Calculated properties

| Crystal | Space group | Case | Theory | Remark | Result | expt. |
|---|---|---|---|---|---|---|
| AuInSn | No. 129 | - | PBEsol | - | volume 24.0 Å³ per atom | - |
| lithium zirconium nitride (Li₂ZrN₂) | No. 164 | +1% [112̄0] uniaxial strain | GW (G0W0@PBEsol) | - | calculated smallest direct gap 3.379 eV | - |
| hexagonal diamond elemental silicon | No. 194 | - | GW (G0W0@PBE) | - | calculated band gap 0.95 eV | band gap 1.2 eV (4-layer polytype, optical transmission) |
| AlBN2 | P3m1 | -0.75% uniaxial strain along [1-100] | PBEsol | - | lattice constant a 2.836 Å; lattice constant c 4.668 Å; density 3.344 g/cm³; mean distance to the nearest neighbour 1.636 Å; shortest distance from N to its first shell of neighbours 1.518 Å; longest distance from N to its first shell of neighbours 1.889 Å | - |
| CrB-type niobium monoboride | No. 63 | - | r2SCAN | - | volume 11.4 Å³ per atom | volume 11.39 Å³/atom (diffraction) |
| Na₂LiY₃S₆ | No. 12 | - | PET-OMAD-S (machine-learned potential) | - | shear modulus (Hill average) 27.94 GPa; Young's modulus (Hill average) 69.97 GPa; highest zone-centre vibration of the computed cell 275.3 cm⁻¹; energy of mixing from NaYS2 and LiYS2 in the R-3m structure 9.142 meV/atom; Poisson's ratio (Hill average) 0.252; longitudinal speed of sound in a polycrystal 5.046 km/s | - |
| half-Heusler MgPdSb | F-43m | - | PBEsol | - | bulk modulus 91 GPa | - |
| NaTaN2 | R-3m | - | BLYP | doubtful: it includes the strain energy of another functional's geometry | energy of formation -0.94 eV per atom | - |
| defect chalcopyrite zinc selenogallate | No. 82 | - | LDA | - | calculated band gap 1.32 eV | band gap 2.2 eV (defect chalcopyrite, 298 K, approximate) |
| InGaSb₂ | No. 123 | - | PBEsol | - | bulk modulus 60 GPa | - |
| L12 TiPd3 | Pm-3m | on the lattice of TiZn3 | PBEsol | without LO-TO splitting | top optical phonon 225 cm⁻¹ | - |
| platinous sulfide (PtS) | No. 131 | under an applied pressure of 2.5 GPa | PET-OMAD-S (machine-learned potential) | - | shear modulus (Hill average) 27.18 GPa; Young's modulus (Hill average) 76.80 GPa; elastic constant C11 192.4 GPa; elastic constant C12 74.05 GPa; elastic constant C13 149.3 GPa; elastic constant C33 328.4 GPa | - |
| CsCl-type MgLa | - | - | PBEsol | - | electron-phonon coupling constant λ 0.514; electrons' mean free path at 300 K 3.773 nm | - |
| rhombohedral tetraaluminium tricarbide | No. 166 | under an applied pressure of 8 GPa | PBEsol | - | volume 11.0 Å³ per atom | Al4C3 (R-3m) at ambient pressure: volume 11.42 Å³/atom (diffraction) |
| metallic rhodium (Rh) | No. 225 | - | r2SCAN+rVV10 | - | density of states within about 0.4 eV of the Fermi level 1.315 states/eV per atom | - |
| zinc-blende SiGe | F-43m | +1% biaxial strain in the (001) plane | GFN1-xTB (tight binding) | - | energy relative to the unstrained cell 1.642 meV/atom; mean in-plane stress, positive in tension 1.112 GPa | - |